DFT results

[HSE06] plutonium(III) oxybromide (P4/nmm, #129), (100) surface, slab thickness = 4.0 Å (remark: doubtful: it includes the strain energy of another functional's geometry): surface formation energy = 0.3 J m-2
[HSE06] In3P2As (Cc), (010) surface, 18.9 Å film: calculated minimum direct band gap = 1.430 eV
[r²SCAN+D3(BJ)] NaLi3H12Si8O24 (P1): electron effective mass m* = 0.51 m0
[PBEsol] Ba8ZnHg3O12 (P1, #1): average volume per atom = 18 Å³ per atom
[optB86b-vdW] CaIrPtSi2 (P4/nmm, #129), (100) surface, slab thickness = 8.2 Å: calculated E_gap = 0.0 eV
[r²SCAN+SOC] CaMgIn (P4/nmm, #129), (100) surface, slab thickness = 13.3 Å: calculated E_gap = 0.0 eV
[PET-MAD-S 1.6 (machine-learned potential)] Mg8Ag2In (Imm2, #44), Cd incorporated on the In sublattice (Cd_In), 1 of 4 replaced: energy of substitution = 0.2 eV
[rMS-RPBEl] GeSi7C7Sn (Cm), neutral Si-on-C antisite (site 2 of 7), 48-atom cell: density of states within about 0.4 eV of the Fermi energy = 0.075 states/eV per atom
[r²SCAN+rVV10] D024 TiPd3 (P6_3/mmc, #194), Mo incorporated on the Ti sublattice (Mo_Ti) (site 2 of 2), 1 of 12 replaced (remark: doubtful: it includes the strain energy of another functional's geometry): energy of substitution = 3.2 eV
[r2SCAN] Cu2CdSiS2Se2 (C2, #5): lattice constant a = 11.87 angstrom, unit-cell edge length b = 5.591 angstrom, lattice parameter c = 5.600 angstrom
[HSE06+D3(BJ)] ε-gallium monoselenide: calculated maximum bandgap in the neighbourhood of the Fermi energy = 1.843 eV, calculated energy gap between occupied and unoccupied states = 1.843 eV; vs experimental value: band gap 2.1 eV (layered bulk, photoluminescence)
[HISS] KNaMg2P2 (P4mm, #99): calculated maximum bandgap in the neighbourhood of the Fermi energy = 2.576 eV, calculated energy gap between occupied and unoccupied states = 2.576 eV
[MACE-MPA-0 (machine-learned potential)] PdNiGe (P21/m): average volume per atom = 14 Å³ per atom
[HSE06] InGa2P3 (Pmn21): calculated maximum bandgap in the neighbourhood of the Fermi energy = 2.059 eV, calculated energy gap between occupied and unoccupied states = 2.059 eV
[SevenNet-l3i5+D3(BJ) (machine-learned potential)] AgCd2TlS4 (I-42m, #121), Cl incorporated on the S sublattice (Cl_S), 1 of 16 replaced: energy of substitution = -0.7 eV
[r²SCAN+rVV10] Zr5Fe4Co (P4/mmm), (110) surface, 6.6 Å film: work function = 4.2 eV
[EAM (force field)] TaW4Mo5 (P4/mmm, #123): B0 = 280 GPa
[PBEsol] LaSc2Ga4 (Immm), (001) surface, 8.8 Å film: calculated E_gap = 0.0 eV
[r2SCAN] Nb2GaC MAX phase (P63/mmc), Mg substituting for Ga, 1 in 8: energy of substitution = 1.0 eV
[r2SCAN] Co3PtNi2 (P3m1, #156): calculated E_gap = 0.0 eV
[r2SCAN] bismuth oxytelluride (I4/mmm, #139), Lu incorporated on the Bi sublattice (Lu_Bi), 1 of 10 replaced: lattice constant a = 3.976 angstrom, lattice parameter c = 12.74 angstrom, ⟨dNN⟩ (dopant site, 4-fold coordination) = 2.227 angstrom, relative change in volume per atom = -1.064 %
[HSE12s] Sr6SeTe5 (C2/m, #12), (010) surface, slab thickness = 20.8 Å: E_vac − E_VBM = 4.7 eV
[PBEsol] VNiGe (P2_1/m, #11): average volume per atom = 12 Å³ per atom
[r2SCAN] La3AgAl3Ge2 (P31m, #157), neutral antisite Ag on the Al sublattice (Ag_Al), 27-site supercell: density of states within about 0.4 eV of the Fermi energy = 0.440 states/eV per atom